{"formula": "ordered Sn0.25Ge0.25Si0.5O2", "sg": "Pm", "xc": "DFT-PBEsol", "conduction-band effective mass [m₀]": 0.33}
{"formula": "Ca3Al2N4 (calcium aluminum nitride)", "sg": "C2/c", "case": "[001] axis strained uniaxially by -2%", "xc": "DFT-PBE", "strain-induced change in total energy [meV per atom]": 2.507, "uniaxial stress (tension positive) [GPa]": -2.949}
{"formula": "W6MoN7", "sg": "Cm", "case": "+1% uniaxial strain along [010]", "xc": "DFT-PBE", "a-axis lattice constant [angstrom]": 7.613, "unit-cell edge length b [angstrom]": 2.896, "lattice parameter c [angstrom]": 13.17, "mass per unit volume [g/cc]": 14.83, "⟨d_NN⟩ [angstrom]": 2.179, "d_min(N–first shell) [angstrom]": 2.146}
{"formula": "ScPtSb (scandium platinum antimonide)", "sg": "F-43m", "case": "lattice parameters set to ScNiSb values", "xc": "DFT-PBEsol", "conduction-band effective mass [m₀]": 1.11}
{"formula": "SnO (tin oxide)", "case": "freestanding sheet", "xc": "DFT (r2SCAN)", "conduction-band effective mass [m₀]": 0.51}
{"formula": "ordered Ge0.25Si0.75C", "sg": "P3m1", "case": "[0001] axis strained uniaxially by +0.75%", "xc": "GFN1-xTB (tight binding)", "conduction-band effective mass [m₀]": 0.60}
{"formula": "Pt", "xc": "GFN1-xTB (tight binding)", "V/N [Å³/atom]": 17.3, "lab value": "volume = 15.09 Å³/atom (diffraction)"}
{"formula": "Si2GeN4", "sg": "P21/m", "case": "(100) biaxial strain, ε = +1.2%", "xc": "GFN1-xTB (tight binding)", "harmonic average of the effective mass of holes over crystal directions [m₀]": 2.136, "strain-induced change in total energy [meV per atom]": 3.253, "⟨σ_∥⟩ (tension positive) [GPa]": 3.673}
{"formula": "CoPt2Ni", "sg": "P3m1", "case": "-1.5% biaxial strain in the (0001) plane", "xc": "DFT (LDA)", "density of electronic states g(E) within roughly 0.2 eV on either side of the Fermi level [states/eV per atom]": 1.191, "average v_F [10⁵ m/s]": 3.237, "spin polarization near the Fermi level [%]": -65.38, "largest on-site spin moment [μB]": 1.883}
{"formula": "TiBiAl2O6", "sg": "R3", "case": "on the lattice of TiBiFe2O6", "xc": "DFT-PBE", "⟨d_NN⟩ [angstrom]": 1.967, "avg. 1NN shell distance (Al site) [angstrom]": 2.005}
{"formula": "HfV3Si4 (hafnium vanadium silicide)", "sg": "Pmm2", "xc": "PW91", "density of electronic states g(E) within roughly 0.2 eV on either side of the Fermi level [states/eV per atom]": 0.619}
{"formula": "IrO2 (iridium oxide)", "sg": "P42/mnm", "xc": "rev-vdW-DF2", "density of electronic states g(E) within roughly 0.2 eV on either side of the Fermi level [states/eV per atom]": 0.484, "Voigt–Reuss–Hill shear modulus [GPa]": 105.7, "isotropic Young's modulus in the Voigt–Reuss–Hill (VRH) scheme [GPa]": 282.0, "elastic stiffness c11 [GPa]": 323.0, "elastic stiffness c12 [GPa]": 265.9, "elastic stiffness c13 [GPa]": 198.0}
{"formula": "Fe-Co-Pt-Ni compound Fe3CoPt3Ni5", "sg": "Pmm2", "xc": "EAM (force field)", "Voigt–Reuss–Hill shear modulus [GPa]": 55.31, "isotropic Young's modulus in the Voigt–Reuss–Hill (VRH) scheme [GPa]": 151.1, "Poisson's ratio (Voigt–Reuss–Hill average)": 0.366, "isotropic aggregate V_P [km/s]": 4.469, "polycrystalline transverse sound velocity [km/s]": 2.053, "elastic-constant Debye temperature T_D [K]": 303.8}
{"formula": "HfSSe", "sg": "P3m1", "xc": "r2SCAN+rVV10", "remark": "doubtful: it includes the strain energy of another functional's geometry", "formation energy per atom [eV atom⁻¹]": -1.71}
{"formula": "ordered Si0.5Ge0.25Sn0.25", "sg": "P3m1", "case": "+3% equibiaxial strain in (0001), other strain components zero", "xc": "GFN1-xTB (tight binding)", "strain-induced change in total energy [meV per atom]": 18.99, "⟨σ_∥⟩ (tension positive) [GPa]": 3.708}
{"formula": "rocksalt LiCl", "xc": "PBE+D4", "formation energy per atom [eV atom⁻¹]": -1.99, "lab value": "formation enthalpy = -408 kJ/mol (cubic)"}